Computed values

crystal; space group; case; theory; remark; longitudinal speed of sound in a polycrystal [km/s]; transverse speed of sound in a polycrystal [km/s]; elastic Debye temperature [K]; measured
TaP; No. 225; -; r²SCAN; -; 5.347; 2.852; 376.0; -
half-Heusler LuNiSb; F-43m; -; SevenNet-0 (machine-learned potential); -; 3.915; 1.914; 233.7; longitudinal speed of sound 4.5 km/s (polycrystal, 295 K, ultrasonic pulse measurement), transverse speed of sound 2.585 km/s (polycrystal, 295 K, ultrasonic pulse measurement)
Pd4Mn5; No. 71; -; r²SCAN; "not the ground state; doubtful: it relaxed to a cell whose proportions differ from the given one's by over 8%"; 4.364; 1.991; 269.9; -
Au3PS4; No. 215; -; PET-OMAD-S (machine-learned potential); -; 3.578; 1.267; 156.8; -
SrB6; No. 221; -; r²SCAN+D3(BJ); -; 9.574; 5.928; 891.6; Debye temperature 889 K
TiFeNiZn; No. 216; on the lattice of TiFeNiAl; PET-OMat-S (machine-learned potential); -; 5.818; 3.126; 447.5; -
Co7Cu; No. 225; on the lattice of Pd7Cu; SevenNet-0 (machine-learned potential); -; 3.247; 2.027; 269.1; -
TaZnAl2; No. 123; -; vdW-DF3-opt2; -; 5.336; 3.026; 403.7; -
MoCd6; No. 225; -; vdW-DF-cx; -; 3.986; 2.132; 256.9; -
HfAuNi4; F-43m; -; PET-OMat-S (machine-learned potential); -; 4.898; 2.627; 370.5; -
RhGa2; No. 225; -; PET-OMat-S (machine-learned potential); -; 3.986; 1.216; 159.4; -
CrMnCo4Al2; No. 123; -; r²SCAN; -; 6.992; 3.940; 580.5; -